Simulation summary

Q: What does optB88-vdW give for SnZn<sub>2</sub>SiO<sub>6</sub> in R3?
A: The average electron effective mass is 0.24 m0.

Q: What does PBEsol give for Zn<sub>3</sub>CdS<sub>3</sub>Se in R3m (-0.5% uniaxial strain along [0001]) (remark: without LO-TO splitting)?
A: The highest-frequency Γ mode without LO–TO splitting is 308 cm^-1.

Q: What does PBEsol give for K<sub>3</sub>SbO<sub>3</sub> in I-43m?
A: The cell volume per atom is 21.2 Å^3/atom.
Experimentally, K3SbO3 (P213) has a volume of 20.81 Å³/atom (293 K, diffraction).

Task: estimate the SevenNet-0 (machine-learned potential) result for SnGeSi6 in R3m.
Answer: lowest zone-center optical phonon frequency (negative if imaginary) 107.8 cm^-1

Task: estimate the LDA result for a free-standing 2D crystal of VSSe (+0.5% biaxial strain in its plane) (remark: doubtful).
Answer: strain energy E<sub>s</sub> 0.510 meV/atom and average in-plane stress (tensile positive) 0.481 N/m

Q: What does PBEsol give for Cu2GaAlO4 in P-3m1 (-3% biaxial strain in the (0001) plane, other dimensions held)?
A: The strain energy E<sub>s</sub> is 22.99 meV/atom and the mean in-plane stress σ<sub>∥</sub> (positive = tensile) is -12.13 GPa.

Task: estimate the PBE result for InAlP2 in P-4m2.
Answer: cell volume per atom 23.4 Å^3/atom

Q: What does PET-OMat-S (machine-learned potential) give for CoPt<sub>2</sub>Fe in Pmmm?
A: The lowest zone-center optical phonon frequency (negative if imaginary) is 95.96 cm^-1.

Task: estimate the PBE result for RhSi in P2<sub>1</sub>/c (-2.4% uniaxial strain along [001]).
Answer: cell parameter a 4.637 Å, lattice parameter b 4.643 Å, lattice parameter c 5.501 Å, ρ<sub>calc</sub> 8.120 g/cc, average nearest-neighbor distance ⟨d<sub>NN</sub>⟩ 2.414 Å and minimum first-shell coordination distance d<sub>min</sub> of Si 2.414 Å
Experimentally, RhSi (P21/c) has a = 4.589, b = 4.573, c = 5.524 Å (powder, on the paper's own axes). Experimentally, unstrained RhSi (cubic, P213) has a density of 8.513 g/cm³.

Q: What does WC give for cubic perovskite AlYO<sub>3</sub>?
A: The cell volume per atom is 10.0 Å^3/atom.
Experimentally, AlYO3 (P63/mmc) has a volume of 12.34 Å³/atom (diffraction).

Task: estimate the PBE result for Al<sub>2</sub>NiCo in P4/mmm.
Answer: heat of formation -0.62 eV atom⁻¹

Task: estimate the MACE-MPA-0+D3(BJ) (machine-learned potential) result for Ag2TaNbO6 in R-3 (remark: without LO-TO splitting).
Answer: highest-frequency Γ mode without LO–TO splitting 886 cm^-1

Task: estimate the PET-OMAD-S (machine-learned potential) result for wurtzite InN in P63mc (+2.25% shear strain between [11-20] and [0001]) (remark: without LO-TO splitting).
Answer: highest-frequency Γ mode without LO–TO splitting 553 cm^-1
When InN (F-43m) is measured, the highest zone-centre phonon is 457 cm⁻¹ (film, Raman scattering).

Task: estimate the rev-vdW-DF2 result for In2ClI in Amm2.
Answer: heat of formation -0.81 eV atom⁻¹

Q: What does PET-MAD-S 1.6 (machine-learned potential) give for Sb3AsSe3 in R3m?
A: The lowest zone-center optical phonon frequency (negative if imaginary) is 25.28 cm^-1.

Task: estimate the EAM (force field) result for CuCo in P6<sub>3</sub>/mmc.
Answer: incompressibility 134 GPa